compound & symmetry & system & theory & bulk modulus [GPa] & lab value \\
\hline
rhombohedral Al1 La2 Rh3 & R-3m & - & HSE & 115 & - \\
CoNiCu3Al5 & P4mm & - & MACE-MPA-0 (machine-learned potential) & 146 & - \\
Heusler VCo$_{2}$Ga & - & - & GGA-PBEsol & 224 & - \\
cubic Ag1 Al7 & Fm-3m & - & MACE-MPA-0 (machine-learned potential) & 83 & - \\
Ti2MoNi & P4/mmm & - & r²SCAN & 171 & - \\
Sn2PbCdTe4 & Cmmm & - & N12 & 43 & - \\
monoclinic N2 S1 Te2 Y4 & C2/m & - & PET-MAD-S 1.6 (machine-learned potential) & 62 & - \\
monoclinic Cd5 S7 Te1 Zn3 & Cm & - & PET-OMat-S (machine-learned potential) & 54 & - \\
tetragonal Hg3 Pb1 Te4 & I-42m & - & SevenNet-0 (machine-learned potential) & 31 & - \\
tetragonal Ca2 Ir4 Li1 Si3 & P-4m2 & - & r²SCAN & 150 & - \\
tetragonal Ba5 In1 & P4/mmm & - & PET-OMat-S (machine-learned potential) & 10 & - \\
ScAgO2 & P63/mmc & - & HSE & 132 & - \\
hexagonal As2 S2 Si1 V2 & P-6m2 & - & PET-MAD-S 1.6 (machine-learned potential) & 95 & - \\
rhombohedral F6 In1 Ir1 & R-3 & - & LDA & 69 & - \\
ScSb & P63/mmc & started as NiAs type & SevenNet-0 (machine-learned potential) & 56 & ScSb (Fm-3m): bulk modulus = 58 GPa (powder, synchrotron X-ray diffraction under pressure) \\
tetragonal Al4 Co1 Ni1 W2 & P4mm & - & r²SCAN & 197 & - \\
triclinic As4 Cd1 Ge2 Sn1 & P1 & - & PET-OMat-S (machine-learned potential) & 37 & - \\
tetragonal Co3 Ni5 & P4/mmm & - & GGA-PBEsol & 236 & - \\
orthorhombic La4 Nb1 S1 Se2 & Fmmm & - & SevenNet-l3i5 (machine-learned potential) & 49 & - \\
orthorhombic Co1 Ni1 Pt1 Si6 & Imm2 & - & MACE-MPA-0 (machine-learned potential) & 154 & - \\
trigonal Al3 Ga3 N2 P4 & P3m1 & - & GGA-PBEsol & 103 & - \\
hexagonal B6 Hf2 V1 & P6/mmm & - & r²SCAN & 264 & - \\
trigonal Ir1 La1 O6 Sb1 & P-31c & - & MACE-MPA-0 (machine-learned potential) & 130 & - \\
tetragonal Al1 Nb1 Ni2 & P4/mmm & on the lattice of NbPd2Al & r²SCAN & 87 & - \\
monoclinic Al6 N2 P3 Sb1 & Pm & - & MACE-MPA-0 (machine-learned potential) & 94 & - \\
rhombohedral Cd2 S1 Se3 Zn2 & R3m & - & PET-OMAD-S (machine-learned potential) & 57 & - \\
Ba2AlAgO4 & P4/mmm & - & HSE & 102 & - \\
Ba2CaSeO6 & Fm-3m & - & vdW-DF3-opt2 & 119 & - \\
tetragonal Cu3 La2 Sn6 & I4mm & - & PET-OMat-S (machine-learned potential) & 65 & - \\
monoclinic Ag1 O3 Se1 & P2$_{1}$/m & - & GGA-PBEsol & 84 & - \\
orthorhombic Nb1 O7 Y3 & Pnma & - & HSE & 138 & - \\
RbScSSe & R3m & - & GGA-PBEsol & 48 & - \\